We ran MACE-MPA-0 (machine-learned potential) on pyrite-type lead dioxide (Pa3̄) (under biaxial strain of +1% in the (001) plane) and found that its strain-induced change in total energy is 1.779 meV atom⁻¹ and its average in-plane stress (tensile positive) is 2.075 GPa.
When InGa₃Al₄N₂P₆ (Cm) (shear strain of +2.4% between the [100] and [010] directions) is calculated with r2SCAN meta-GGA, the mean nearest-neighbour distance is 2.235 Å, the distance from aluminum to the closest atom in its first coordination shell is 2.312 Å and the largest Al–ligand distance in the first coordination shell is 2.372 Å.
When CuCoBr2I2 (P1) is calculated with SCAN+rVV10, the density of states N(E) averaged over approximately E_F ± 0.4 eV is 0.857 states/eV per atom, the spin polarization around the Fermi energy is -16.15 % and the maximum local spin moment is 2.522 μ_B.
We ran PBEsol+D3(BJ) on CH₄N₂Se (P4/nmm) (external pressure of 0.5 GPa) and found that its harmonic mean of the directional hole effective masses is 1.592 m₀.
When Ba₄P₂S (Fd3̄m) is calculated with r²SCAN-L, the volume is 41.8 Å³/atom.
When AsSb (P6₃/mmc) is calculated with HSE12s, the density of states N(E) averaged over approximately E_F ± 0.2 eV is 0.402 states/eV per atom and the average electron speed at the Fermi level is 10.34 10⁵ m/s.
When NbZrSTe₃ (P3m1) is calculated with HSE06 hybrid DFT, the density of states N(E) averaged over approximately E_F ± 0.2 eV is 0.562 states/eV per atom.
We ran PET-OMat-S (machine-learned potential) on SrBiFeNbO₆ (R3) (remark: doubtful: the cell is unstable against strain in DFT) and found that its single-crystal elastic constant C44 is 38.96 GPa, its polycrystalline Poisson's ratio ν (Hill average) is 0.308, its polycrystalline longitudinal elastic wave velocity v_l is 4.524 km/s, its polycrystalline transverse sound velocity is 2.384 km/s and its θ_D from elastic constants is 329.9 K.
We ran r2SCAN meta-GGA on SbAlO₃ (Cm) and found that its average of the 5 shortest interatomic distances from the Al site is 1.875 Å.
When SrCaPt6Al4 (P6/mmm) is calculated with WC (remark: doubtful: it includes the strain energy of another functional's geometry), the E_f is -1.03 eV/atom.
We ran SCAN on ZnCd₂Sn₃O₆ (P4mm) (external pressure of 2 GPa) (remark: doubtful: the gap is so narrow that the bands may be crossed or inverted) and found that its calculated band-gap energy is 0.10 eV.
We ran HSEsol on Cs₂LuScTe₄ (R3̄m) and found that its volume is 35.8 Å³/atom.
When Cr₂NiSn₃ (Cmmm) is calculated with r2SCAN meta-GGA, the E_f is 0.06 eV/atom.
We ran DD-r²SCANH on InSiS₃ (P3̄1m) (+3% uniaxial strain parallel to [11̄00]) and found that its calculated band-gap energy is 2.48 eV.
We ran HSE06 hybrid DFT on ScRu2Co (P4/mmm) (remark: doubtful: it includes the strain energy of another functional's geometry) and found that its E_f is -0.12 eV/atom.
We ran DFT (PBEsol) on Ru₄Nb₃C₆ (R3̄m) and found that its E_f is -0.08 eV/atom.
When AlMnNi2C (P4/mmm) is calculated with r2SCAN meta-GGA, the density of states N(E) averaged over approximately E_F ± 0.2 eV is 0.524 states/eV per atom, the spin polarization around the Fermi energy is -5.81 % and the maximum local spin moment is 2.633 μ_B.
When C₄H₁₀N₂O₄ (Pccn) (under biaxial strain of -1% in the (010) plane) is calculated with PET-MAD-S 1.6+D3(BJ) (machine-learned potential), the volume is 8.3 Å³/atom. In experiments on unstrained C4H10N2O4 (Pccn), the volume is 8.60 Å³/atom (293 K, diffraction).
When HgCl₂ (mercuric chloride) (Pnma) (under biaxial strain of +1.5% in the (100) plane) is calculated with HSE06+D3, the calculated direct band gap is 4.406 eV, the strain-induced change in total energy is 0.584 meV atom⁻¹ and the average in-plane stress (tensile positive) is 0.247 GPa. Experiment gives unstrained HgCl2 (Pnma) a band gap of 4.4 eV.
We ran TASK on ZrTiMoCo (P4mm) and found that its density of states N(E) averaged over approximately E_F ± 0.2 eV is 0.732 states/eV per atom, its average electron speed at the Fermi level is 3.887 10⁵ m/s, its spin polarization around the Fermi energy is -6.18 % and its maximum local spin moment is 1.257 μ_B.
We ran vdW-DF2 on Pb4PSbBr2 (P2/m) and found that its calculated band-gap energy is 0.00 eV.
We ran HSE06 hybrid DFT on Sc₃Ir₂Ag₃ (P6̄2m) and found that its density of states N(E) averaged over approximately E_F ± 0.2 eV is 0.375 states/eV per atom, its G_Hill is 46.19 GPa, its modulus of elasticity (Hill average) is 121.4 GPa, its single-crystal elastic constant C11 is 171.2 GPa, its single-crystal elastic constant C12 is 90.87 GPa and its single-crystal elastic constant C13 is 68.13 GPa.
We ran r2SCAN meta-GGA on ordered Cd₀.₂Hg₀.₈Te (I4̄) and found that its calculated band-gap energy is 0.00 eV. When Cd0.2Hg0.8Te (alloy, F-43m) is measured, the band gap is 0.16 eV (298 K, optical absorption).
When La₅Sn₂O₁₂ (C2/m) is calculated with HISS, the calculated band-gap energy is 0.00 eV.
When In₄Ga₂Se₅S (P3m1) (external pressure of 4 GPa) is calculated with vdW-DF, the effective mass of electrons is 0.10 m₀.
We ran r²SCAN+D3(BJ) on Ti2Pt3S4Se6 (P3m1) (at 4 GPa) and found that its density of states N(E) averaged over approximately E_F ± 0.4 eV is 0.315 states/eV per atom.
When ZrNiGa (P6̄2m) (lattice parameters set to TiNiGa values) is calculated with WC, the density of states N(E) averaged over approximately E_F ± 0.2 eV is 0.516 states/eV per atom.
When FeAuPdMn (I4̄m2) is calculated with r2SCAN meta-GGA, the density of states N(E) averaged over approximately E_F ± 0.2 eV is 0.478 states/eV per atom, the average electron speed at the Fermi level is 4.389 10⁵ m/s, the spin polarization around the Fermi energy is 25.05 % and the maximum local spin moment is 3.874 μ_B.
When Cs2NaAgF6 (Fm-3m) is calculated with MS-B86bl, the E_f is -1.97 eV/atom.
When BaGa₂Se₄ (Cccm) (+2.25% biaxial (010) strain at constant perpendicular cell length) is calculated with DFT (PBEsol), the effective mass of electrons is 0.39 m₀.
We ran SevenNet-0 (machine-learned potential) on SrMnHgGa₂ (P4/mmm) and found that its lowest optical phonon frequency at Γ (imaginary shown as negative) is -46.05 cm⁻¹.
We ran HSEsol on Sr₅BiPO₂ (Cm) (lattice parameters set to Ba₅BiPO₂ values) and found that its threshold energy for strong absorption (10 per micrometer) is 1.928 eV, its reflectivity R(λ = 589 nm) is 30.54 %, its index of refraction at 589 nm is 3.303, its k (589 nm) is 0.709, its index of refraction at 193 nm is 1.219 and its k (193 nm) is 1.177.